delta-niobium mononitride
functional: AM05
DOS within ~0.2 eV of E$_F$: 0.464 states/eV per atom
mean Fermi velocity ⟨v$_F$⟩: 8.405 10⁵ m/s
shear modulus (VRH average): 137.1 GPa
VRH Young's modulus: 362.0 GPa
elastic stiffness c11: 721.7 GPa
elastic stiffness c12: 141.9 GPa
experiment: shear modulus = 165 GPa (Voigt average of elastic constants measured by neutron scattering), Young's modulus = 360 GPa (cubic, 298 K), C11 = 608 GPa (295 K, neutron scattering), C12 = 134 GPa (295 K, neutron scattering)

InAlPSb (space group R3m)
functional: SevenNet-l3i5 (machine-learned potential)
mean atomic volume: 29 Å3/atom

Cs2NaBiF6 (space group Fm-3m), same cell size and shape as Cs2CuBiF6
functional: r2SCAN meta-GGA
calculated E$_g$^dir: 5.891 eV

GeBiInS$_4$, nanosheet
functional: GGA-PBE
⟨d$_{NN}$⟩: 2.635 Å
thickness t measured between outermost atomic centres: 9.977 Å
unit cell dimension a: 3.884 Å
average distance from the S site to its first coordination shell: 2.812 Å

Fe13Co3 (space group P4/mmm), +3% biaxial strain in the (001) plane
functional: GGA-PBE
out-of-plane strain normal to (001): -2.876 %

InGaSTe2, sheet
functional: GGA-PBE
remark: doubtful
vacuum work function: 4.9 eV

ZrSi3C2Ge2 (space group R3m)
functional: r2SCAN+rVV10
remark: doubtful: it includes the strain energy of another functional's geometry
formation energy from the elements: 0.1 eV/atom

KLaRu$_2$O$_6$ (space group Amm2), +3.6% equibiaxial strain in (001)
functional: MACE-MPA-0 (machine-learned potential)
remark: without LO-TO splitting
highest-frequency Γ mode without LO–TO splitting: 497 cm⁻¹